We ran DFT-PBE on PbSnSTe [No. 6] (4/4 SL) and found that its V/N is 32 Å³/atom.
When CdMg2AsP [No. 115] (2/2 SL) is calculated with DFT-PBEsol, the V/N is 20 Å³/atom.
When MgCsBr3 [No. 194] is calculated with LAK, the V/N is 33 Å³/atom.
We ran DFT-PBEsol on Ga2SbBi [R3m] and found that its V/N is 30 Å³/atom.
When Ga2PSb [No. 8] is calculated with revPBE+D3(BJ), the V/N is 24 Å³/atom.
When Nb2CN [No. 187] (2/2 SL) is calculated with DFT-r2SCAN, the V/N is 11 Å³/atom.
We ran DFT-PBE on BaAl2PbSi [P3m1] and found that its V/N is 28 Å³/atom.
When NbYO4 [No. 119] is calculated with SevenNet-0 (machine-learned potential), the V/N is 15 Å³/atom. As measured, NbYO4 (C2/c) has a volume of 12.36 Å³/atom (diffraction).
We ran MACE-MPA-0 (machine-learned potential) on Sn2Pt3TeS [No. 160] (remark: doubtful: it relaxed to a cell whose proportions differ from the given one's by over 8%) and found that its V/N is 22 Å³/atom.
We ran DFT (LDA) on NbW3 [R-3m] and found that its V/N is 16 Å³/atom.
When Sn4S3Se4Te [P3m1] is calculated with rev-vdW-DF2, the V/N is 26 Å³/atom.
We ran DFT-PBEsol on Co2HfGe [No. 123] and found that its V/N is 13 Å³/atom.